Computed values

Task: estimate the r2SCAN meta-GGA result for Co4InAlB4 (space group Cmmm).
Answer: mean atomic volume 9.6 Å³ per atom

Q: What does SevenNet-0 (machine-learned potential) give for wurtzite InN (space group P63mc)?
A: The mean atomic volume is 16.1 Å³ per atom.
Experimentally, it has a volume of 15.39 Å³/atom (diffraction).